compound	space group	system	expt.	method	remark	result
CsRbH2	R-3m, rhombohedral	(11-20) slab, 8.8 Å thick film	-	WC	doubtful: it includes the strain energy of another functional's geometry	surface energy 0.21 J/m2
WTeSe	Pm	sheet, 1 layer	-	PBE+D3(BJ)	-	mean distance to the nearest neighbour 2.622 Å; height between the outermost atoms 3.994 Å; lattice constant a 3.355 Å; lattice constant b 6.077 Å
AlRhTa2O8	Imm2, orthorhombic	-	-	DFT (PBEsol)	-	bulk modulus 238 GPa
Ta12SnGeSi2	Fm-3, cubic	-	-	DFT (r2SCAN)	-	density 14.55 g/cm³; mean distance to the nearest neighbour 2.645 Å; lattice constant a 10.34 Å; mean distance from Ge to its 12 nearest neighbours 2.835 Å; mean distance from Sn to its 12 nearest neighbours 2.954 Å
MgCd2S3	Imm2, orthorhombic	(010) slab, 6.1 Å thick film	-	DFT (PBEsol)	-	calculated smallest direct gap 2.234 eV
BiInS3	P21/m, monoclinic	(010) slab, 7.7 Å thick film	BiInS3 (Pnma): band gap = 1.3 eV (film, 500 nm, optical absorption)	HSE06@PBE	-	calculated smallest direct gap 2.623 eV
MgZnSe2	P3m1, trigonal	(11-20) slab, 8.3 Å thick film	-	PW91	-	ionization potential 6.14 eV
WMo2Si6	C222, orthorhombic	neutral W_Mo center, supercell size: 36 atoms	-	hybrid DFT (HSE06)	-	calculated widest gap near the Fermi level 0.352 eV; calculated gap between filled and empty levels 0.352 eV
Al2AsSb	P-4m2, tetragonal	Ge_As center, 1 in every 8 substituted	-	PBEsol+D3(BJ)	doubtful: it includes the strain energy of another functional's geometry	substitution energy 1.37 eV
HfWO5	Pmc21, orthorhombic	-	-	hybrid DFT (HSE06)	-	calculated widest gap near the Fermi level 3.679 eV; calculated gap between filled and empty levels 3.679 eV
covellite CuS	P63/mmc	-	a = 3.8, c = 16.43 Å, density = 4.7 g/cm³ (covellite, specific gravity of mineral)	DFT (PBEsol)	-	lattice constant a 3.755 Å; lattice constant c 16.23 Å; density 4.808 g/cm³; mean distance to the nearest neighbour 2.183 Å; shortest distance between two atoms 2.106 Å
BaMg2P2	P-3m1, trigonal	(11-20) slab, 13.2 Å thick film	-	DFT (r2SCAN)	-	ionization potential 4.21 eV
AlB2-type molybdenum diboride	-	(11-20) slab, 7.6 Å thick film	-	DFT (r2SCAN)	-	surface energy 2.27 J/m2
In2SeS	R3m, rhombohedral	nanosheet, 1-layer slab	-	HSE06@PBE	-	calculated band gap 2.45 eV
WTiC2	R-3m, rhombohedral	(10-10) slab, 3.5 Å thick film	-	DFT (PBEsol)	-	density of states within about 0.2 eV of the Fermi level 0.545 states/eV per atom
Ti3AlN4	P-43m, cubic	neutral Ti_Al center, 32-site supercell, all Δμ = 0 relative to the elemental phases	-	DFT-LDA	doubtful: it includes the strain energy of another functional's geometry	formation energy -1.64 eV
As2Se3	P21/c	sheet, 1 layer	-	DFT-LDA	doubtful: it includes the strain energy of another functional's geometry	formation energy 0.03 eV/atom
GaS	R-3m	sheet, 3 layers	-	PBE+D3(BJ)	-	electron affinity 4.00 eV
yttrium hypocarbide electride	R-3m, rhombohedral	(11-20) slab, 10.7 Å thick film	-	DFT-LDA	doubtful: it includes the strain energy of another functional's geometry	surface energy 1.40 J/m2
MnMoO4 (manganese(II) molybdate)	P2/c, monoclinic	-	-	DFT-LDA	not the ground state	shortest distance between two atoms 1.844 Å
HfTi2Nb2C2N3	Imm2, orthorhombic	-	-	DFT (r2SCAN)	-	formation energy -1.37 eV/atom
GeSb2Te4	R3m	In substituting for Ge, 1 in 4	-	DFT-LDA	-	substitution energy -0.43 eV
Cd2HgZn2S5	R3m	neutral O interstitial, 30-atom cell, from the pure elements	-	DFT (PBEsol)	-	formation energy 0.00 eV
Co	Fm-3m	(001) surface, 8.7 Å film	Co (Fm-3m): mean surface energy = 2.282 J/m² (high temperature, near melting point)	DFT (PBEsol)	-	surface energy 2.96 J/m2